According to r²SCAN+rVV10, VTlK₂Te₄ (I-42m) has an E(VB) − E(VB−1) of 0.03 eV.

According to r2SCAN, Al₅Ru₆W (Cmmm) has a real dielectric function ε_1(633 nm) of 11 and an ε_2 at 633 nm of 13.

At the r2SCAN level, Sc₈P₃NSe₄ (R-3m) shows a second-order elastic constant C11 of 195 GPa, a second-order elastic constant C12 of 50.0 GPa, a second-order elastic constant C13 of 60.2 GPa, a second-order elastic constant C33 of 180 GPa, a second-order elastic constant C44 of 77.7 GPa and a second-order elastic constant C14 of -16.0 GPa.

At the r2SCAN level, Ni₉Cr₂Ti (P4/mmm) (remark: metallic, and in good metals electrons carry most of the heat) shows a bulk/shear modulus ratio of 2.06, a longitudinal sound velocity v_L of 6.25 km/s, a sound velocity v_T (shear mode) of 3.40 km/s, a v_m of 3.79 km/s, a θ_Debye of 505 K and a lower limit of lattice thermal conductivity of 1.5 W m⁻¹ K⁻¹.

According to r²SCAN+U, V₂Sc₂MgO₈ (C2) has a second-order elastic constant C44 of 34.4 GPa, a second-order elastic constant C55 of 70.9 GPa, a second-order elastic constant C66 of 45.2 GPa, a second-order elastic constant C15 of -3.4 GPa, a second-order elastic constant C25 of -0.8 GPa and a second-order elastic constant C35 of -0.9 GPa.

According to HSE06, Mn4CrO8 (C2/m) has a computed E_g of 2.30 eV.

According to r²SCAN+rVV10, C₁₂H₂₂CdCl₂N₄S₂ (P-1) has an atomic volume of 10.4 Å³/atom. Experiment gives it a volume of 10.82 Å³/atom (293 K, diffraction).

According to r²SCAN+rVV10, ScBaCsBr₆ (P-31c) has a main component V_zz of the EFG tensor at Cs of 1.48 ×10²¹ V/m², a η_Q(Cs) of 0.00, a Cs quadrupolar coupling constant C_Q (absolute value) of 0.122 MHz, a maximum cesium nuclear quadrupole resonance (NQR) frequency of 0.026 MHz, a main component V_zz of the EFG tensor at Ba of 5.91 ×10²¹ V/m² and a η_Q(Ba) of 0.00.